Computed values

SSe₂Sn₃Te₃ (#1) / rVV10 / density: 5.896 g/cm³ / mean distance to the nearest neighbour: 2.829 Å / lattice constant a: 7.033 Å / lattice constant b: 7.153 Å / lattice constant c: 7.175 Å / mean distance from Se to its 3 nearest neighbours: 2.860 Å
L21 Co₂SnTi / DFT-PBEsol / net moment: 0.5 μB per atom [lab value: saturation moment per atom = 0.5 μB (L2_1 Heusler)]
Ag₄BaMg₂ (#139) / DFT-r2SCAN / resistivity at 300 K: 19 μΩ cm
K₂LiSb (#216) / vdW-DF-cx / mean electron mass: 0.14 electron masses
SnZnS2 (P3m1) / WC / computed band gap: 0.9 eV
PbBeZn2S4 (P3m1) / DFT-r2SCAN / mean electron mass: 1.03 electron masses
Lu₂Si₂O₇ (lutetium pyrosilicate) (#12), -1.5% biaxial strain parallel to (100) / DFT-PBEsol / lowest optical phonon at the zone centre (negative if imaginary): 87.72 cm⁻¹ / mean electronic relative permittivity: 3.347 / long-wavelength refractive index (mean over directions): 1.829 [lab value: Lu2Si2O7 (C2/m): refractive index = 1.74 (Ce-doped)]
Ga₂La₂Se₃Te (#6) / PET-OMat-S (machine-learned potential) / transverse speed of sound in a polycrystal: 2.287 km/s / elastic Debye temperature: 254.3 K
Al₂CaTe₄ (#125) / WC / computed band gap: 1.3 eV
FeGa (#221) / rSCAN / energy of formation: 0.1 eV per atom
ZnSe (I4/m) / DFT-r2SCAN (remark: without LO-TO splitting) / top optical phonon: 258 cm⁻¹ [lab value: ZnSe (zinc blende, F-43m): highest zone-centre phonon = 205 cm⁻¹ (powder, 300 K, Raman scattering)]
SeTeTi (#186), at the lattice parameters of ZrSeTe / DFT-r2SCAN (remark: doubtful: the gap is so narrow that the bands may be crossed or inverted) / computed band gap: 0.1 eV
AuGaScTi (#99) / DFT-PBEsol (remark: without LO-TO splitting) / top optical phonon: 235 cm⁻¹
AgPbInS3 (Cm) / DFT-r2SCAN (remark: doubtful) / hole mass (harmonic mean over directions): 1.315 m_e
InLa₂Si (#225), at the lattice parameters of La₂InGa / rMS-RPBEl / density of states within about 0.2 eV of the Fermi level: 0.831 states/eV per atom / mean Fermi velocity: 4.042 10⁵ m/s
BHf₄N₃ (#221) / DFT-PBEsol / Poisson's ratio (Hill average): 0.222 / longitudinal speed of sound in a polycrystal: 6.078 km/s / transverse speed of sound in a polycrystal: 3.632 km/s / elastic Debye temperature: 525.3 K
BaCa₂O₃S₃Zn₃ (#146) / LC-ωPBE / transverse speed of sound in a polycrystal: 2.923 km/s / elastic Debye temperature: 369.2 K
B4AsN3 (P-43m) / PBEsol0 / energy of mixing from BN and BAs in the F-43m structure: 715.6 meV/atom
CuGaMn (#194) / DFT-HSE06 / density of states within about 0.2 eV of the Fermi level: 0.296 states/eV per atom / spin polarisation near the Fermi level: -20.08 % / largest spin moment on one atom: 4.306 μB
Fe₃S₄ (iron(II,III) sulfide) (#227) / DFT-PBEsol (remark: doubtful) / energy of formation: -0.5 eV per atom
CuInSb (#216) / DFT-r2SCAN / electrons' mean free path at 300 K: 8.691 nm
Pt₂RhZn (#25) / DFT-PBEsol (remark: without LO-TO splitting) / top optical phonon: 212 cm⁻¹
BiCuSn (#186) / DFT-r2SCAN (remark: without LO-TO splitting) / top optical phonon: 171 cm⁻¹
Br₂ClY (#1) / HSE06+D3(BJ) / energy of formation: -2.4 eV per atom